Formula  Space group  Case  Method  Remark  Result  measured
BiCaCu  No. 194  -  r2SCAN+rVV10  -  mean atomic volume 24.4 Å³ per atom  -
Si: the Si(001) surface with 1 B and 1 C added, structure 4f65d4  -  -  Ours   (PBEsol)  -  E − E_initial -2.00 eV  -
Tl3GaS3  Cmc21  no spin  optB86b-vdW  -  E_f -0.52 eV atom⁻¹  -
ZnS2  P-421m  -  a fit to the RPA's screening (on r2SCAN's bands)  -  screening wave vector 1.27 Å⁻¹  -
La3CuGeSe7  P63  (20-21) surface  r²SCAN  -  surface formation energy 0.65 J/m2  -
beta-Si2Th  -  (11-20) facet  GGA-PBE  -  workfunction 3.69 eV  -
As2Nb  No. 12  (40-1) facet  r²SCAN  -  workfunction 4.99 eV  -
BiIMg2  No. 122  -  r2SCAN+rVV10  -  mean atomic volume 36.8 Å³ per atom  -
BiCoO3  Pnma  -  r2SCAN+U  -  mean atomic volume 11.8 Å³ per atom  -
Ce2H3N3  No. 6  -  r2SCAN+rVV10  -  theoretical density 5.66 g/cm3; decomposition energy ΔEd (compound minus competing phases) 34 meV/atom; crystal binding energy relative to isolated atoms 4.79 eV atom⁻¹  -
PtW  No. 51  spin-restricted  r2SCAN+rVV10  -  theoretical density 20.81 g/cm3; crystal binding energy relative to isolated atoms 7.51 eV atom⁻¹; total density of states (TDOS) at EF 0.59 per eV per atom  -
tetragonal NiO6Sr2W  -  neutral vacant O site (VO)  r2SCAN+U  -  vacancy-induced change in total magnetic moment 2 Bohr magnetons  -
Pd3Sr  No. 221  -  r²SCAN  -  theoretical density 9.08 g/cm3; decomposition energy ΔEd (compound minus competing phases) 169 meV/atom; crystal binding energy relative to isolated atoms 3.89 eV atom⁻¹; total density of states (TDOS) at EF 0.66 per eV per atom  -
SnS doped to 10^19.05 cm⁻³ with sodium and grown at 350 °C with the anion chemical potential a fraction 1 of the way from the anion-poor to the anion-rich limit  -  -  VASP (PBEsol with hybrid band edges)  an upper limit  log10 of the compensating charge concentration in cm⁻³ 12  -
Cl6Li2Pd  No. 148  -  vdW-DF-cx  -  mean atomic volume 20.6 Å³ per atom  -
Pt2BeB2  I4/mmm  (001) surface  GGA-PBE  -  surface formation energy 1.38 J/m2  -
Al3Na3O16P4  No. 15  -  NEVPT2  -  Cr³⁺ ⁴T2 band energy 2.05 eV; E(⁴T_1(F)) of Cr³⁺ 3.08 eV  -
α-quartz (SiO2) after insertion of 1 C, 2 O and 1 H and removal of 1 Si (q = +1, structure 667674)  -  -  r²SCAN  -  E − E_initial -1.70 eV  -
CN6Ti5  No. 166  -  r²SCAN  -  mean atomic volume 9.7 Å³ per atom  -
Ca3Cu4Ge4  No. 71  -  GGA-PBEsol  -  theoretical density 5.71 g/cm3; total density of states (TDOS) at EF 0.46 per eV per atom  -
V2Au6AlC  P2/m  (001) surface, another cut  r²SCAN  -  surface formation energy 0.93 J/m2  -
F6PbPt  No. 148  -  HSE06  -  calculated Eg (direct) 4.37 eV  -
AlCu4Y  No. 65  -  r²SCAN  -  E_f -0.33 eV atom⁻¹  -
Ag/ZnSe(3 ML)/GaP(110)  -  -  GGA-PBEsol  -  log10 of the midgap density of states 13.10 per eV and cm²; work per unit area to separate the interface into two free surfaces 1.06 J/m2  -
rock-salt InSe  No. 225  -  GGA-PBE  -  E_f -0.43 eV atom⁻¹  InSe (phase not stated): formation enthalpy = -118 kJ/mol (powder, 298.15 K, uncertainty 13 kJ/mol, auxiliary data not documented, oxygen combustion calorimetry)
CdSb2O4  Pbcn  -  r2SCAN+D4  -  E_f -1.39 eV atom⁻¹  -
Ga2Zr3  No. 127  -  r²SCAN  -  mean atomic volume 20.0 Å³ per atom  volume = 19.94 Å³/atom (diffraction)
CoLaSi2  No. 63  (150) facet  r²SCAN  -  workfunction 3.60 eV  -
AlHO2  No. 31  -  perturbation theory for the dielectric response (r2SCAN)  -  electronic dielectric constant used for the polaron calculation 3.01  -
GaSe doped to 10^17.5 cm⁻³ with cadmium and grown at 600 °C with the anion chemical potential a fraction 1 of the way from the anion-poor to the anion-rich limit  -  -  VASP (PBEsol with hybrid band edges)  -  log10 p (cm^-3) 16.54; log10 of the compensating charge concentration in cm⁻³ 16.63; log10 concentration at the solubility limit (at./cm³) 16.54; solute supersaturation Δμ 0.315 eV  -
Ca2PdRu  No. 225  -  r2SCAN+rVV10  -  mean atomic volume 19.9 Å³ per atom  -
BaPbRh  No. 129  (001) facet  GGA-PBE  -  surface formation energy 0.18 J/m2  -